{"compound": "LiSiNO", "space_group": "Pmmn", "method": "GGA-PBEsol", "volume per atom [A^3/atom]": 7.5}
{"compound": "Ca3AlO", "space_group": "Pm-3m, No. 221", "system": "+1% uniaxial strain along [110]", "method": "GGA-PBEsol", "remark": "doubtful: the k-mesh, or the interpolation on it, may be too coarse", "volume per atom [A^3/atom]": 22.0}
{"compound": "WSi", "space_group": "Amm2, No. 38", "method": "PET-MAD-S 1.6 (machine-learned potential)", "volume per atom [A^3/atom]": 14.9}
{"compound": "ordered Cd0.75Hg0.25S", "space_group": "R3m, No. 160", "method": "r2SCAN meta-GGA", "volume per atom [A^3/atom]": 25.5}
{"compound": "ZrTi2CuGa2", "space_group": "I4/mmm", "method": "BEEF-vdW", "volume per atom [A^3/atom]": 16.4}
{"compound": "HgZn3Se2Te2", "space_group": "R3m, No. 160", "system": "+1% uniaxial strain along [1-100]", "method": "HSE06 hybrid DFT", "volume per atom [A^3/atom]": 27.7}
{"compound": "Ruddlesden–Popper antiperovskite Li7O2Br3", "method": "GGA-PBEsol", "volume per atom [A^3/atom]": 13.7, "expt.": "volume 14.66 Å³/atom (diffraction)"}
{"compound": "Ca2Au", "space_group": "Cmce", "method": "HSE06 hybrid DFT", "volume per atom [A^3/atom]": 34.6}
{"compound": "WTiSe3Te", "space_group": "P3m1, No. 156", "system": "-3% biaxial strain in the (0001) plane", "method": "rev-vdW-DF2", "volume per atom [A^3/atom]": 21.8}
{"compound": "K2HgGeSe4", "space_group": "I-42m", "method": "r2SCAN meta-GGA", "volume per atom [A^3/atom]": 28.0}
{"compound": "MgAg2SiSe4", "space_group": "Pmn2_1, No. 31", "method": "HSE06 hybrid DFT", "volume per atom [A^3/atom]": 25.3}
{"compound": "BaV2PdO8", "space_group": "P-3, No. 147", "system": "-1% biaxial strain in the (11-20) plane", "method": "GGA-PBEsol", "volume per atom [A^3/atom]": 13.8}
{"compound": "PbFBr", "space_group": "P4/nmm, No. 129", "method": "PET-MAD-S 1.6 (machine-learned potential)", "volume per atom [A^3/atom]": 22.5, "expt.": "volume 22.10 Å³/atom (diffraction)"}
{"compound": "YScIn2N4", "space_group": "I-4m2, No. 119", "method": "SevenNet-l3i5 (machine-learned potential)", "volume per atom [A^3/atom]": 13.2}
{"compound": "Sn3InN", "space_group": "Pm-3m, No. 221", "method": "GGA-PBEsol", "volume per atom [A^3/atom]": 21.8}
{"compound": "Cs2NaLuCl6 double perovskite", "method": "GGA-PBEsol", "volume per atom [A^3/atom]": 29.6}
{"compound": "MgAl", "space_group": "P4/mmm", "method": "MACE-MPA-0 (machine-learned potential)", "volume per atom [A^3/atom]": 19.4}
{"compound": "In3P2Sb", "space_group": "Cm, No. 8", "method": "HSE06 hybrid DFT", "volume per atom [A^3/atom]": 28.6}
{"compound": "Ba4Sc4As3P", "space_group": "I4mm, No. 107", "method": "MACE-MPA-0 (machine-learned potential)", "volume per atom [A^3/atom]": 33.7}
{"compound": "LiAgGa2Te4", "space_group": "I-4, No. 82", "method": "PET-OMat-S (machine-learned potential)", "volume per atom [A^3/atom]": 31.2}
{"compound": "LaYS2", "space_group": "R3m", "method": "GGA-PBEsol", "volume per atom [A^3/atom]": 22.6}
{"compound": "Na3LuBr6", "space_group": "R3, No. 146", "method": "PET-MAD-S 1.6+D3(BJ) (machine-learned potential)", "volume per atom [A^3/atom]": 29.3}
{"compound": "PbCdSe2", "space_group": "R-3m, No. 166", "system": "-1% uniaxial strain along [0001]", "method": "GGA-PBEsol", "volume per atom [A^3/atom]": 25.2}
{"compound": "Ni3Zn3Al", "space_group": "R-3m, No. 166", "method": "PET-OMat-S (machine-learned potential)", "volume per atom [A^3/atom]": 13.4}